At the GGA-PBEsol level, TiMo2CrB4 (Amm2) (biaxial ε∥ = -2%, (100) plane) shows a density of states within about 0.2 eV of the Fermi energy of 0.544 states/eV per atom.
At the HSE06@PBE level, MgLaInO4 (I4mm) shows a calculated minimum direct band gap of 3.139 eV.
According to GGA-PBEsol, In2Al3P3As2 (R3m) (biaxial ε∥ = +0.8%, (0001) plane) has a length of lattice vector a of 4.077 Å, a c of 49.21 Å, a crystal density of 3.891 g/cc, a mean NN distance of 2.417 Å, a shortest As nearest-neighbour distance of 2.479 Å and a largest As–ligand distance in the first coordination shell of 2.631 Å.
At the optB88-vdW level, Hf3Zr5N8 (P-6m2) (P-6m2 ordering, 12% unlike pairs) (remark: doubtful: it includes the strain energy of another functional's geometry) shows a formation enthalpy of -1.96 eV atom⁻¹.
According to GGA-PBE, ZrV3Si4 (Pm) (lattice fixed to that of ZrTi3Si4) has a density of states within about 0.2 eV of the Fermi energy of 0.885 states/eV per atom.
At the GGA-PBE level, AuCuO (Cmme) shows a Γ-point frequency of the computational cell's topmost phonon branch of 634.0 1/cm.
According to HSE06@PBE, NaAgO (I4/mmm) (+2% strain applied along the [001] axis) has a calculated electronic band gap of 2.37 eV.
According to MACE-MPA-0 (machine-learned potential), Pd3Ag (I4/mmm) (remark: without LO-TO splitting) has a highest Γ-point phonon frequency of 180 1/cm.
According to DFT-LDA, H12CrN4Cl2I (C2/m) has a net magnetic moment μ of 0.15 Bohr magnetons per atom.
At the DFT-LDA level, Fe5Ni3 (Im-3m) shows a density of states within about 0.2 eV of the Fermi energy of 1.584 states/eV per atom, a spin polarization around the Fermi energy of -76.62 % and a largest atomic spin magnetic moment of 2.633 Bohr magnetons.
According to GGA-PBEsol, SnC (F-43m) (on the lattice of TiC) has a bulk elastic modulus of 321 GPa.
According to rev-vdW-DF2, ZrSiTe (P4/nmm) has a formation enthalpy of -0.88 eV atom⁻¹.
At the GGA-PBE level, Ir2Co5Ni (C2/m) (remark: doubtful: it includes the strain energy of another functional's geometry) shows a formation enthalpy of 0.05 eV atom⁻¹.
At the HSE06@PBE level, hexagonal BN (biaxial ε∥ = -1%, (0001) plane) shows a calculated minimum direct band gap of 4.896 eV. In the lab, BN (hexagonal (layered), P63/mmc) shows a smallest direct gap of 6.42 eV (film, 300 K, photocurrent excitation spectroscopy).
According to MS2, Hf2Ti2CN (Pm) has a density of states within about 0.2 eV of the Fermi energy of 0.528 states/eV per atom.
At the r2SCAN meta-GGA level, cubic perovskite BaMoO3 (Pm-3m) (at 6 GPa) shows a calculated electronic band gap of 0.00 eV.
At the PET-OMat-S (machine-learned potential) level, CdMg2N2 (P-3m1) (remark: without LO-TO splitting) shows a highest Γ-point phonon frequency of 484 1/cm.
According to r2SCAN meta-GGA, W2Ta (P-3m1) has a lowest zone-centre optic mode frequency (negative when imaginary) of 152.1 1/cm.
According to GGA-PBE, PbSn (Pmma) has a density of states within about 0.2 eV of the Fermi energy of 0.203 states/eV per atom and a mean Fermi speed of 6.221 10⁵ m/s.
At the DFT-LDA level, TaNbSe8 (P422) shows a formation enthalpy of -0.55 eV atom⁻¹.
At the mBJ level, Pb4Se3Te (C2/m) (biaxial ε∥ = +1.5%, (100) plane) shows a calculated electronic band gap of 0.78 eV.
At the r2SCAN+D3(BJ) level, In3Ga5Se6S2 (P3m1) (biaxial ε∥ = +1%, (0001) plane) shows a lattice strain Δd/d0 of the (0001) planes of -0.488 %.
According to MACE-MPA-0 (machine-learned potential), TiAs (Fm-3m) has a bulk elastic modulus of 112 GPa.
According to GGA-PBEsol, AlTaO4 (Cmc21) (under biaxial strain of +2.25% in the (001) plane, other dimensions fixed) has a strain energy Es of 14.26 meV atom⁻¹ and an average of the two in-plane principal stresses (tension taken as positive) of 8.601 GPa.